DFT results

Calculations on trigonal calcium tin telluride (CaSn2Te3) in #164 with r2SCAN meta-GGA yield an atomic volume of 32.9 Å³ per atom.
Calculations on orthorhombic carbon dioxide (CO2) in #60 (under 6 GPa pressure) with DFT-LDA yield an atomic volume of 10.2 Å³ per atom. In the lab, CO2 (Pa-3) at ambient pressure shows a volume of 14.82 Å³/atom (150 K, diffraction).
Calculations on cubic tin ditelluride (SnTe2) in #205 (relaxed from the Pbca structure) with DFT-LDA yield an atomic volume of 34.1 Å³ per atom.
Calculations on ScPb2TaO6 in P4/mmm (at 8 GPa) with HSE06 hybrid DFT yield a theoretical smallest valence-to-conduction band gap at the same k-point of 3.064 eV.
Calculations on Sr2FeNbO6 in Fm-3m with r2SCAN meta-GGA yield a formation enthalpy of -2.90 eV per atom.
Calculations on Zn3SnHg2S6 in P1 (-1.2% uniaxial strain along [100]) with HSE06 hybrid DFT yield a unit cell dimension a of 6.645 angstrom, a b of 7.010 angstrom, a c-axis lattice parameter of 7.027 angstrom, a mass per unit volume of 5.307 g/cm3, an average nearest-neighbor distance of 2.413 angstrom and a shortest Sn–X distance (X in the first shell) of 2.720 angstrom.
Calculations on anticotunnite dilithium oxide with LAK (remark: doubtful) yield an orientationally averaged effective hole mass (harmonic average) of 1.619 m₀.
With DFT (PBEsol), we obtain for La2NiO4 in I4/mmm (+1.8% shear strain between [100] and [001]) (remark: not the ground state) a net spin moment of 0.07 μB per atom.